- rock-salt HfC [Fm-3m], +2% biaxial strain in the (111) plane: HSE volume 12.9 Å³/atom
- LaY2LuO6 [P3m1], -1% biaxial strain in the (0001) plane: HSE calculated band gap 5.52 eV
- NiCuTe [F-43m], at 20 GPa: PBEsol+DMFT calculated band gap 0.00 eV
- GeBi2SeTe3 [R3m], +2.4% biaxial strain in the (11-20) plane: r²SCAN+rVV10 lattice constant a 4.329 Å, lattice constant c 42.60 Å, density 6.990 g/cm³, mean distance to the nearest neighbour 2.958 Å, shortest distance from Ge to its first shell of neighbours 2.824 Å, longest distance from Ge to its first shell of neighbours 3.309 Å
- V2ZnCu [P4mm]: GGA-PBEsol (remark: doubtful: the k-mesh, or the interpolation on it, may be too coarse) phonon-limited resistivity at 300 K 37.7 μΩ cm
- Rb2TiCl4Br2 [I4/mmm], +2.4% biaxial strain in the (001) plane: HSE volume 31.8 Å³/atom
- MgNb2Ni3 [P4/mmm], on the lattice of MgNb2Ir3: GGA-PBEsol (remark: without LO-TO splitting) highest zone-center phonon frequency 202 cm-1
- galena (PbS) [Fm-3m]: DFT-LDA calculated smallest direct gap 0.250 eV; vs lab value: smallest direct gap 0.41 eV (rocksalt, 300 K, direct)
- Fr2Na3Br4Cl [C2/m]: r²SCAN mean electron effective mass 0.35 m_e
- ZrCu4Al [F-43m]: PET-MAD-S 1.6 (machine-learned potential) volume 13.8 Å³/atom
- NbTi2Mo5 [I4/mmm], on the lattice of NbW2Mo5: GGA-PBEsol phonon-limited resistivity at 300 K 9.5 μΩ cm
- rock-salt NbC [Fm-3m], +2% biaxial strain in the (110) plane: MEAM (force field) volume 12.1 Å³/atom; vs lab value: unstrained NbC (Fm-3m): volume 11.16 Å³/atom (diffraction)
- BaPtSn [P-6m2]: GGA-PBEsol lowest optical phonon at the zone centre (negative if imaginary) 60.83 cm⁻¹
- Sc2Se3 [R-3m]: DFT-LDA formation energy -1.68 eV/atom
- ordered Sc0.5Al0.5N [P4/mmm], at 3 GPa: sX-LDA calculated smallest direct gap 1.552 eV
- ordered Mg0.5Zn0.5KH3 [Fm-3m]: GGA-PBEsol bulk modulus 42 GPa